DFT results

We ran GGA-PBE on BaSm2Ti4O12 (Pm) (remark: 4f levels left out) and found that its computed least direct gap is 2.31 eV.
Experiment gives MnSi (P213) a saturation moment per atom of 0.2 μB (magnetization measurement). We ran MS2 on B20 MnSi (P213) and found that its net moment is 0.50 μB per atom.
Measurements on ICl (P21/c) find a formation enthalpy of -8.44 kcal/mol (α, 298 K). When iodine monochloride (ICl) (#14) is calculated with HSE06+D3, the energy of formation is -0.21 eV per atom.
Measurements on HoAu2 (I4/mmm) find a = 3.676, c = 8.934 Å (CaC2 type). When HoAu2 (#139) is calculated with HSE06 hybrid DFT, the lattice constant a is 3.703 Å and the lattice constant c is 8.980 Å.
We ran r2SCAN meta-GGA on Ag2MoI4O14 (C2/c) and found that its energy of formation is -0.66 eV per atom.
When ScAl3 (Pm-3m) is measured, the bulk modulus is 91.5 GPa (L12 ordered cubic, 298 K). When L12 ScAl3 (Pm-3m) is calculated with r2SCAN+rVV10, the bulk modulus is 95 GPa.
We ran SCAN on chalcopyrite copper aluminum ditelluride and found that its volume is 27.1 Å³ per atom.
Experiment gives Cu2Sb (P4/nmm) a formation enthalpy of -12.6 kJ/mol, or -0.0435 eV/atom (298 K). We ran HSEsol on cuprostibite (dicopper antimonide) and found that its energy of formation is -0.06 eV per atom.
Measurements on LaAlO3 (R-3c) find a bulk modulus of 190 GPa. When rhombohedral lanthanum aluminate (#167) is calculated with r2SCAN meta-GGA, the bulk modulus is 202 GPa.
We ran B3LYP on NaNO2 (Imm2) and found that its highest phonon at Γ with LO-TO splitting is 1414 cm⁻¹.
Experiment gives BAs (F-43m) a smallest direct gap of 4.12 eV (zinc blende, 300 K, spectroscopic ellipsometry). We ran G₀W₀@HSE06 on cubic BAs (F-43m) (on the r2SCAN structure) and found that its computed least direct gap is 4.49 eV.
Experiment gives Ni3Si (Pm-3m) a Young's modulus of 139.3 GPa. When trinickel silicide (Ni3Si) (#221) is calculated with GGA-PBE, the isotropic shear modulus is 104 GPa, the isotropic Young's modulus is 268 GPa, the isotropic Poisson's ratio is 0.292, the elastic constant C11 is 311 GPa, the elastic constant C12 is 166 GPa and the elastic constant C13 is 166 GPa.
As measured, BiOBr (P4/nmm) has a band gap of 2.75 eV. We ran CAM-B3LYP on tetragonal bismuth oxybromide (cell and ions relaxed in r2SCAN+rVV10) and found that its computed band gap is 5.76 eV.
In the lab, LaOCl (P4/nmm) shows a volume of 19.47 Å³/atom (293 K, diffraction). When PbFCl-type lanthanum oxychloride is calculated with optB88-vdW, the volume is 19.5 Å³ per atom.
Measurements on NiP2 (C2/c) find a formation enthalpy of -40 kcal/mol, or -0.578 eV/atom (298 K). When monoclinic nickel diphosphide is calculated with revPBE+D3 (remark: D3 may have made this false), the energy of formation is -0.46 eV per atom.
Experiment gives LaB6 (Pm-3m) a C44 of 90.1 GPa (single crystal, 300 K, sound velocity). When lanthanum hexaboride (LaB6) (#221) is calculated with LAK, the elastic constant C33 is 486 GPa, the elastic constant C44 is 94.5 GPa and the elastic constant C66 is 94.5 GPa.